Simulation summary

We ran r2SCAN on ScNbO4 (space group Cmmm) (remark: without LO-TO splitting) and found that its maximum zone-center phonon frequency (no LO-TO splitting) is 804 cm-1.
When AuCl3 (space group P21/c) (+1.5% shear strain between [001] and [010]) is calculated with HSE06+D3(BJ), the calculated direct band gap is 2.512 eV and the median optical transition energy is 6.008 eV.
We ran B1WC on orthorhombic CrI2 and found that its calculated E_g is 1.8 eV.
We ran PET-OMat-S (machine-learned potential) on MoBaAsO6 (space group P-31c, no. 163) and found that its V/N is 15 Å³ per atom.
We ran PBEsol on Pd2Ni (space group Pnma) (spins ferromagnetic) and found that its V/N is 13 Å³ per atom.
When AlIn3N2Sb2 (space group Amm2, no. 38) is calculated with PBEsol, the formation energy is 0.1 eV per atom.
We ran MACE-MPA-0 (machine-learned potential) on Ru3Ni2Cu intermetallic (space group P3m1, no. 156) and found that its elastic tensor component C44 is 89.18 GPa, its VRH Poisson's ratio is 0.298, its longitudinal acoustic velocity (polycrystalline average) is 5.881 km s⁻¹, its transverse sound velocity v_t of the polycrystalline aggregate is 3.156 km s⁻¹ and its elastic-constant Debye temperature T_D is 448.4 K.
We ran HSE06 on CsTaO3 (cesium tantalum oxide) (space group Pm-3m, no. 221) and found that its calculated direct band gap is 3.117 eV and its hole effective mass m_h* harmonically averaged over directions is 0.595 m_e.
We ran TPSS on LiTiPtGa intermetallic (space group P-43m, no. 215) and found that its DOS near E_F (about ±0.4 eV) is 0.429 states/eV per atom and its total energy with respect to the F-43m-ordered phase is 223.9 meV atom⁻¹.
When La6MoO12 (lanthanum molybdenum oxide) (space group R-3, no. 148) is calculated with PBEsol, the V/N is 16 Å³ per atom.
When InAl2 intermetallic (space group P-3m1, no. 164) is calculated with PBEsol, the DOS near E_F (about ±0.2 eV) is 0.425 states/eV per atom and the average electron speed at the Fermi level is 13.04 10⁵ m/s.
When Ti2Ni4ZnAl (space group P-3m1) is calculated with SevenNet-0 (machine-learned potential), the bulk modulus is 168 GPa.
We ran r2SCAN on YC12 (yttrium carbide) (space group Fm-3m, no. 225) (in the YB12 lattice) and found that its DOS near E_F (about ±0.4 eV) is 0.333 states/eV per atom.
We ran PET-OMat-S (machine-learned potential) on Y8C2BiAs3 (space group Amm2) and found that its formation energy is -0.8 eV per atom.
We ran HSE06 on Ag8In3Bi intermetallic (space group R3m, no. 160) (remark: doubtful: the k-mesh, or the interpolation on it, may be too coarse) and found that its DOS near E_F (about ±0.4 eV) is 0.254 states/eV per atom.
We ran GLLB-SC on ZnMg2BN3 (space group P6_3/mmc, no. 194) (biaxial ε_∥ = -1.5%, (0001) plane) and found that its CBM effective mass is 0.26 m_e.
We ran r2SCAN+rVV10 on GeH2Br2 (space group C2/m, no. 12) and found that its ρ is 3.283 g/cc, its average distance from each atom to its closest neighbor is 1.984 Å, its length of lattice vector a is 6.898 Å, its b lattice parameter is 3.985 Å, its lattice parameter β (conventional cell) is 104.9 degrees and its average of the 4 shortest interatomic distances from the Br site is 2.901 Å.
We ran PBEsol on RhPtAgAl intermetallic (space group F-43m, no. 216) (at 5 gigapascals) and found that its DOS near E_F (about ±0.2 eV) is 0.624 states/eV per atom and its average electron speed at the Fermi level is 4.192 10⁵ m/s.
Experimentally, Cu3Sn (Cmcm) has a volume of 14.29 Å³/atom (293 K, diffraction). When Cu3Sn intermetallic (space group I4/mmm, no. 139) is calculated with PBEsol+SOC, the V/N is 14 Å³ per atom.
When PtCoFe2La2B4 (space group C222, no. 21) (uniaxial strain ε = -0.75% along [001]) is calculated with HSE06, the DOS near E_F (about ±0.2 eV) is 0.271 states/eV per atom, the strain energy is 0.807 meV atom⁻¹ and the uniaxial stress σ (positive in tension) is -2.497 GPa.
When UCu2As2 (uranium copper arsenide) (space group P-3m1, no. 164) is calculated with MS-B86bl, the V/N is 18 Å³ per atom.
We ran rev-vdW-DF2 on Mo4SSe3Te4 (space group Cm, no. 8) (sheared by +1.2% between the [010] and [100] axes) and found that its hole effective mass m_h* harmonically averaged over directions is 1.821 m_e, its strain energy is 0.194 meV atom⁻¹ and its shear stress is 0.229 GPa.
When CdSb4Te7 (space group P-3m1) (on the lattice of MgSb4Te7) is calculated with vdW-DF-cx, the calculated direct band gap is 0.233 eV.
We ran MACE-MPA-0 (machine-learned potential) on Hf2FeSi (hafnium iron silicide) (space group Pmmn, no. 59) (remark: without LO-TO splitting) and found that its maximum zone-center phonon frequency (no LO-TO splitting) is 352 cm-1.